First-principles data

With HSE06+D3, we obtain for double perovskite FeNaCs2Cl6 (Fm-3m, no. 225) a spin moment of Fe of 4.12 μB. As measured, it has an ordered moment of 3.4 μB (for Fe, 1.5 K, neutron powder diffraction).
Calculations on rhombohedral FeBiO3 with r²SCAN0 yield a spin moment of Fe of 4.01 μB. In the lab, it shows an ordered moment of 3.7 μB (perovskite, for Fe, neutron diffraction).
With DFT-PBEsol, we obtain for Fe4Bi2O9 (Pbam, no. 55) a spin moment of Fe of 3.38 μB and a spin moment of O of 0.32 μB. In the lab, it shows an ordered moment of 3.73 μB (single crystal, for Fe, 15 K, single-crystal neutron diffraction).
Calculations on θ-Al13Fe4 with B3LYP yield a spin moment of Fe of 1.77 μB.
Calculations on inverse Heusler Fe2CoSi (F-43m) with AM05 yield a spin moment of Fe of 2.58 μB and a spin moment of Co of 1.02 μB.
With optB88-vdW, we obtain for β-FeSO4 a spin moment of Fe of 3.31 μB. Measurements on FeSO4 (orthorhombic, Cmcm) find an ordered moment of 4.1 μB (for Fe, 4.2 K).
Calculations on Fe12SrO19 (P63/mmc, no. 194) with DFT (LDA) yield a spin moment of Fe of 2.87 μB and a spin moment of O of 0.08 μB.
Calculations on FeLa4Sb2S10 (Pbcm, no. 57) with PBE+D3 yield a spin moment of Fe of 2.96 μB.
With r²SCAN0, we obtain for FePb4Sb6S14 (P21/c, no. 14) a spin moment of Fe of 3.56 μB.
With HSEsol, we obtain for SrFe2As2 (I4/mmm) a spin moment of Fe of 3.17 μB. Measurements on it find an ordered moment of 0.94 μB (for Fe).
With r²SCAN+rVV10, we obtain for γ′-Fe4N (Pm-3m) a spin moment of Fe of 3.12 μB. Experimentally, it has an ordered moment of 3 μB (for Fe, corner site).
Calculations on Fe2GeO4 (Fd-3m, no. 227) with r²SCAN+rVV10 yield a spin moment of Fe of 3.46 μB. When it is measured, the ordered moment is 4.05 μB (for Fe, the largest amplitude of a modulated moment, at 1.8 K, by neutron diffraction, on a powder).
With revTPSS, we obtain for awaruite (Ni3Fe) a spin moment of Fe of 2.93 μB and a spin moment of Ni of 0.71 μB. When it is measured, the ordered moment is 2.75 μB (for Fe, neutron diffraction) and the ordered moment is 0.6 μB (for Ni, ordered alloy, neutron diffraction and magnetization).
Calculations on beta-FeSi2 with revTPSS yield a spin moment of Fe of 0.00 μB.
Calculations on rutile FeF2 (P42/mnm, no. 136) with BLYP yield a spin moment of Fe of 3.32 μB. As measured, it has an ordered moment of 4.05 μB (for Fe, at a low temperature).
Calculations on gillespite (FeBaSi4O10) with LAK yield a spin moment of Fe of 3.50 μB.
Calculations on kagome Sn2Fe3 with AM05 yield a spin moment of Fe of 2.05 μB. Experimentally, Sn2Fe3 (R-3m) has an ordered moment of 2.1 μB (single crystal, for Fe, 5 K, saturation magnetization per Fe).
With vdW-DF-cx, we obtain for FeCuSe2 (P-42m, no. 111) a spin moment of Fe of 2.63 μB.
With AM05, we obtain for pyrite FeS2 (Pa-3) a spin moment of Fe of 0.00 μB.
Calculations on chalcopyrite FeCuS2 with PBE0 yield a spin moment of Fe of 3.70 μB. As measured, it has an ordered moment of 3.9 μB (chalcopyrite, for Fe).
Calculations on Fe3Si (Fm-3m, no. 225) with DFT-HSE06 yield a spin moment of Fe of 3.00 μB. In experiments on Fe3Si (Fm-3m), the ordered moment is 2.4 μB (for Fe).
With r²SCAN+D4, we obtain for Fe2Ge3 (P-4c2, no. 116) a spin moment of Fe of 1.81 μB.
With revPBE+D3, we obtain for FeErO3 orthoferrite (remark: 4f moments left out) a spin moment of Fe of 3.54 μB. Experiment gives it an ordered moment of 4.6 μB (orthorhombic perovskite, for Fe, neutron diffraction).
With r²SCAN+D4, we obtain for Fe2BaSe3 (Pnma, no. 62) a spin moment of Fe of 3.19 μB. In experiments on it, the ordered moment is 2.75 μB (for Fe, 5 K, neutron powder diffraction).
With revPBE, we obtain for FeBiBa2S5 (Pnma, no. 62) a spin moment of Fe of 3.32 μB. Experiment gives it an ordered moment of 3.78 μB (for Fe, at a low temperature, by neutron diffraction, on a powder).
Calculations on Fe7C3 (Pnma) with rVV10 yield a spin moment of Fe of 1.83 μB.
Calculations on D03 AlFe3 with MS2 yield a spin moment of Fe of 2.24 μB. Experiment gives AlFe3 (Fm-3m) an ordered moment of 1.46 μB (D03, for Fe, Fe1 site).
Calculations on LaFe4Sb12 (Im-3) with AM05 yield a spin moment of Fe of 0.20 μB.
With RPBE, we obtain for thiospinel Cr2FeS4 a spin moment of Fe of 3.08 μB and a spin moment of Cr of 2.65 μB. When Cr2FeS4 (Fd-3m) is measured, the ordered moment is 3.69 μB (for Fe, 4 K, neutron powder diffraction) and the ordered moment is 2.64 μB (for Cr, at 4 K, by neutron diffraction, on a powder).
Calculations on tetragonal Fe2B (I4/mcm) with rev-vdW-DF2 yield a spin moment of Fe of 1.79 μB. When it is measured, the ordered moment is 1.9 μB (tetragonal CuAl2-type, for Fe).
Calculations on B20 FeGe with DFT-r2SCAN yield a spin moment of Fe of 2.27 μB. As measured, it has an ordered moment of 1 μB (cubic B20, for Fe, quoted from earlier work).
Calculations on schafarzikite (FeSb2O4) with revPBE+D3 (remark: D3 may have made this false) yield a spin moment of Fe of 3.37 μB. As measured, it has an ordered moment of 3.8 μB (for Fe, 4.2 K, neutron powder diffraction).